Computed values

Task: estimate the r²SCAN result for a neutral O vacancy defect (next to 2 Ti) in Sr<sub>3</sub>Ti<sub>2</sub>SnO<sub>9</sub> [No. 164] (30-atom cell, from the pure elements).
Answer: formation energy 6.3 eV

Q: What does GGA-PBEsol give for a neutral interstitial B atom in Zr<sub>2</sub>Sn [No. 140] (24-atom cell, Zr-rich)?
A: The formation energy is 0.9 eV.

Task: estimate the HSEsol result for a neutral native Be interstitial in SrBeSbH [No. 156] (72-atom cell) (remark: doubtful: the k-mesh, or the interpolation on it, may be too coarse).
Answer: calculated largest spacing between adjacent energy levels near the Fermi level 1.489 eV, total spin moment m<sub>s</sub> of the cell 2 μ_B and largest local magnetic moment (spin contribution) 0.137 μ_B

Q: What does optB88-vdW give for Cu3Au-type TiIr<sub>3</sub>?
A: The V/N is 15 A^3/atom.
When TiIr3 (Pm-3m) is measured, the volume is 14.36 Å³/atom (diffraction).

Task: estimate the GFN1-xTB (tight binding) result for SnSi<sub>3</sub>CGe<sub>3</sub> [No. 25].
Answer: N(E) within ~0.4 eV of E<sub>F</sub> 0.144 states/eV per atom

Q: What does PET-MAD-S 1.6 (machine-learned potential) give for NbPd7 [I4/mmm]?
A: The ΔH<sub>f</sub> is -0.3 eV atom⁻¹.

Q: What does GGA-PBEsol give for Si substituting for Ga (site 1 of 3) in FeGa [R-3m] (1 in 13)?
A: The energy of substitution is -1.1 eV.

Q: What does GGA-PBEsol give for a neutral Co-on-V antisite in Ta2V3Co [R-3m] (24-atom cell)?
A: The N(E) within ~0.4 eV of E<sub>F</sub> is 1.141 states/eV per atom.

Task: estimate the SCAN result for Sr<sub>4</sub>SnS<sub>5</sub> [No. 87] (remark: doubtful).
Answer: reflectivity at 589 nm 24.71 %, RI at 589 nm 1.326 and optical extinction coefficient at a wavelength of 589 nm 1.278

Q: What does r²SCAN+SOC give for Sn substituting for Ga in Ta<sub>5</sub>GaSi<sub>2</sub> [No. 69] (1 in 4)?
A: The N(E) within ~0.4 eV of E<sub>F</sub> is 0.265 states/eV per atom.

Q: What does HSE give for Sb substituting for S (next to 1 Ag, 1 Ge and 2 Rh) in AgRhGeS4 [Imma] (1 in 16)?
A: The calculated largest spacing between adjacent energy levels near the Fermi level is 0.432 eV and the calculated HOMO-LUMO energy gap ΔE<sub>HL</sub> is 0.000 eV.

Q: What does PET-MAD-S 1.6 (machine-learned potential) give for MgGa<sub>6</sub>Al [No. 123]?
A: The Voigt–Reuss–Hill shear modulus is 9.00 GPa, the Young's modulus E in the Hill approximation is 25.50 GPa, the single-crystal elastic constant C11 is 62.60 GPa, the single-crystal elastic constant C12 is 48.81 GPa, the single-crystal elastic constant C13 is 42.59 GPa and the single-crystal elastic constant C33 is 68.80 GPa.

Task: estimate the r²SCAN result for a (100) thin film of NiS<sub>2</sub> (about 9 Å thick, with Se for the outermost S).
Answer: workfunction 5.0 eV

Q: What does optB86b-vdW give for TaAg4 [I4/m]?
A: The ΔH<sub>f</sub> is 0.3 eV atom⁻¹.

Task: estimate the GGA-PBEsol result for BaHfP<sub>2</sub> [No. 166].
Answer: N(E) within ~0.4 eV of E<sub>F</sub> 0.224 states/eV per atom

Q: What does HSE give for the Nb<sub>5</sub>V(100) surface [No. 12] (4.8 Å film) (remark: doubtful: it includes the strain energy of another functional's geometry)?
A: The surface energy γ is 2.2 J m-2.

Q: What does r²SCAN give for the CrAl<sub>2</sub>(001) surface [No. 141] (11.5 Å film)?
A: The magnetization M is 1.1 Bohr magnetons per atom.

Task: estimate the r²SCAN+D3(BJ) result for Sb substituting for Zr in ZrSiO4 [I41/amd] (1 in 8).
Answer: total spin moment m<sub>s</sub> of the cell 1 μ_B and largest local magnetic moment (spin contribution) 0.272 μ_B

Task: estimate the r²SCAN+D4 result for the NaMgSb(001) surface [No. 129] (7.6 Å film).
Answer: CBM depth below vacuum 1.5 eV

Task: estimate the HSE result for the Ti<sub>3</sub>C<sub>2</sub>N(010) surface [No. 71] (8.5 Å film).
Answer: N(E) within ~0.2 eV of E<sub>F</sub> 0.147 states/eV per atom

Task: estimate the r²SCAN result for N substituting for C (site 2 of 2) in Si7C4Ge3 [R3] (12.5% N).
Answer: unit-cell parameter a 9.039 Å, lattice constant c 8.398 Å, average nearest-neighbor distance at the 4-coordinate dopant site 1.974 Å and volume change per atom -0.679 %

Task: estimate the optB88-vdW result for Ba<sub>4</sub>SrMg<sub>3</sub>Si<sub>4</sub> [No. 6] (remark: doubtful: it includes the strain energy of another functional's geometry).
Answer: mixing enthalpy with respect to Pnma BaSrSi and Pnma BaMgSi 16.08 meV atom⁻¹

Task: estimate the MVS result for Fe<sub>10</sub>B<sub>4</sub>GaGe [No. 97].
Answer: N(E) within ~0.4 eV of E<sub>F</sub> 0.462 states/eV per atom, spin polarization near the Fermi level -43.53 % and largest local magnetic moment (spin contribution) 2.683 μ_B

Task: estimate the GGA-PBEsol result for MgSnBi2 [#122].
Answer: unit-cell parameter a 6.715 Å and lattice constant c 13.23 Å